{"formula": "ordered Sc0.5Ga0.5N", "sg": "P3m1", "case": "in the ScInN2 lattice", "xc": "r2SCAN+SOC", "remark": "doubtful", "harmonic average of the effective mass of holes over crystal directions [m_e]": 0.522}
{"formula": "ordered Ga0.5Al0.5P", "sg": "R3m", "case": "in the InAlP2 lattice", "xc": "TPSS", "harmonic average of the effective mass of holes over crystal directions [m_e]": 0.233}
{"formula": "AlBP2", "sg": "R3m", "xc": "DFT (PBEsol)", "harmonic average of the effective mass of holes over crystal directions [m_e]": 0.347, "polycrystalline shear modulus in the Voigt-Reuss-Hill approximation [GPa]": 71.77, "Hill Young's modulus E_H [GPa]": 176.3, "elastic constant C11 [GPa]": 197.4, "elastic constant C12 [GPa]": 48.28}
{"formula": "GaAl2PAs2", "sg": "P3m1", "xc": "DFT (PBEsol)", "harmonic average of the effective mass of holes over crystal directions [m_e]": 0.197}
{"formula": "cubic BN", "case": "uniaxial strain ∥ [110]: +2.4%", "xc": "non-SCC DFTB (tight binding)", "harmonic average of the effective mass of holes over crystal directions [m_e]": 0.685, "strain energy E_s [meV/atom]": 6.938, "uniaxial stress (tension positive) [GPa]": 14.05}
{"formula": "rock-salt CaTe", "case": "under an applied pressure of 1.5 GPa", "xc": "r2SCAN meta-GGA", "harmonic average of the effective mass of holes over crystal directions [m_e]": 0.344}
{"formula": "M'-type YTaO4", "xc": "DFT-LDA", "harmonic average of the effective mass of holes over crystal directions [m_e]": 1.796}
{"formula": "KSe3Br", "sg": "R3m", "xc": "DFT (PBE)", "remark": "doubtful", "harmonic average of the effective mass of holes over crystal directions [m_e]": 2.224}
{"formula": "C", "sg": "Fd-3m", "case": "under biaxial strain of +2% in the (001) plane, other dimensions fixed", "observed": "C (diamond, Fd-3m): hole mass = 1.1 m_e (single crystal, effective mass from Hall data, natural p-type, Hall measurements)", "xc": "GFN1-xTB (tight binding)", "harmonic average of the effective mass of holes over crystal directions [m_e]": 0.423, "strain energy E_s [meV/atom]": 17.73, "direction-averaged in-plane stress σ_ip (positive for tension) [GPa]": 24.53}
{"formula": "ceria (CeO2)", "sg": "Fm-3m", "case": "+2% uniaxial strain along [111], other dimensions held", "xc": "DFT (PBEsol)", "remark": "doubtful", "harmonic average of the effective mass of holes over crystal directions [m_e]": 1.390}
{"formula": "ZnGeN2", "sg": "R-3m", "case": "(0001)-plane biaxial strain: -1.2%", "xc": "mBJ", "harmonic average of the effective mass of holes over crystal directions [m_e]": 0.706}
{"formula": "3C-SiC", "sg": "F-43m", "case": "uniaxial strain ∥ [110]: +1.6%", "observed": "unstrained SiC (3C, F-43m): hole mass = 0.45 m_e", "xc": "WC", "harmonic average of the effective mass of holes over crystal directions [m_e]": 0.487}
{"formula": "B1 BaO", "xc": "SCAN", "harmonic average of the effective mass of holes over crystal directions [m_e]": 0.986}
{"formula": "Li2GeN2", "sg": "I4/mmm", "xc": "DFT (PBEsol)", "harmonic average of the effective mass of holes over crystal directions [m_e]": 1.112, "elastic constant C11 [GPa]": 63.93, "elastic constant C12 [GPa]": 19.19, "elastic constant C13 [GPa]": 35.68, "elastic constant C33 [GPa]": 145.8}
{"formula": "ordered Sc0.5Ga0.5YN2", "sg": "R-3m", "xc": "AM05", "harmonic average of the effective mass of holes over crystal directions [m_e]": 0.556}
{"formula": "α-Li3Sb", "xc": "revPBE", "harmonic average of the effective mass of holes over crystal directions [m_e]": 0.447}
{"formula": "LiPN2", "sg": "I-42d", "case": "under an applied pressure of 15 GPa", "xc": "PBEsol+D3", "harmonic average of the effective mass of holes over crystal directions [m_e]": 1.226}
{"formula": "antifluorite Rb2Se", "sg": "Fm-3m", "case": "at 1 GPa", "xc": "PBE+D3", "remark": "doubtful", "harmonic average of the effective mass of holes over crystal directions [m_e]": 2.209}
{"formula": "KSnP", "sg": "P6_3mc", "xc": "rSCAN", "harmonic average of the effective mass of holes over crystal directions [m_e]": 0.453}
{"formula": "antifluorite Li2Te", "case": "+2.4% axial strain along [111] at fixed cross-section", "xc": "DFT-LDA", "harmonic average of the effective mass of holes over crystal directions [m_e]": 0.459}
{"formula": "GaAs", "case": "shear strain of +0.75% between the [110] and [001] directions", "observed": "unstrained GaAs (F-43m): hole mass = 0.48 m_e", "xc": "PBE+D3(BJ)", "harmonic average of the effective mass of holes over crystal directions [m_e]": 0.069, "strain energy E_s [meV/atom]": 0.221, "σ_shear [GPa]": 0.408}
{"formula": "cristobalite-like GeSe2", "sg": "I-42d", "xc": "DFT (PBE)", "harmonic average of the effective mass of holes over crystal directions [m_e]": 0.486}
{"formula": "GaAl2P2Sb", "sg": "I-4m2", "xc": "PBEsol+D3(BJ)", "harmonic average of the effective mass of holes over crystal directions [m_e]": 0.229}
{"formula": "BaAlGeH", "sg": "P3m1", "xc": "BLYP", "remark": "doubtful", "harmonic average of the effective mass of holes over crystal directions [m_e]": 0.267}
{"formula": "rock-salt SrS", "sg": "Fm-3m", "case": "(001)-plane biaxial strain: +1.2%", "xc": "DFT (PBEsol)", "harmonic average of the effective mass of holes over crystal directions [m_e]": 0.509, "polycrystalline shear modulus in the Voigt-Reuss-Hill approximation [GPa]": 33.21, "Hill Young's modulus E_H [GPa]": 81.18, "strain energy E_s [meV/atom]": 3.015, "direction-averaged in-plane stress σ_ip (positive for tension) [GPa]": 1.504}
{"formula": "cubic ZnS", "case": "uniaxial strain ∥ [001]: -3%", "observed": "unstrained ZnS (zincblende, F-43m): hole mass = 0.59 m_e (300 K)", "xc": "TASK", "harmonic average of the effective mass of holes over crystal directions [m_e]": 0.474}
{"formula": "CaMg2Bi2", "sg": "P-3m1", "case": "at 1 GPa", "observed": "CaMg2Bi2 (P-3m1) at ambient pressure: hole mass = 0.46 m_e (single crystal, density-of-states mass from room-temperature Seebeck and Hall data)", "xc": "WC", "harmonic average of the effective mass of holes over crystal directions [m_e]": 0.108}
{"formula": "rosiaite-type PbSb2O6", "xc": "DFT-LDA", "harmonic average of the effective mass of holes over crystal directions [m_e]": 0.674}
{"formula": "cubic BAs", "sg": "F-43m", "case": "-1.2% biaxial strain in the (001) plane", "xc": "r2SCAN meta-GGA", "harmonic average of the effective mass of holes over crystal directions [m_e]": 0.219, "strain energy E_s [meV/atom]": 4.498, "direction-averaged in-plane stress σ_ip (positive for tension) [GPa]": -4.128}
{"formula": "cristobalite-type BPO4", "sg": "I-4", "case": "+1% biaxial strain in the (001) plane", "xc": "DFT-LDA", "remark": "doubtful", "harmonic average of the effective mass of holes over crystal directions [m_e]": 2.344}
{"formula": "K4HI3", "sg": "Pm-3m", "xc": "DFT-LDA", "remark": "doubtful", "harmonic average of the effective mass of holes over crystal directions [m_e]": 4.342}
{"formula": "rock-salt PbSe", "sg": "Fm-3m", "case": "+1.5% uniaxial strain along [001]", "observed": "unstrained PbSe (Fm-3m): hole mass = 0.34 m_e (weighted average)", "xc": "WC", "harmonic average of the effective mass of holes over crystal directions [m_e]": 0.116, "strain energy E_s [meV/atom]": 2.646, "uniaxial stress (tension positive) [GPa]": 1.919}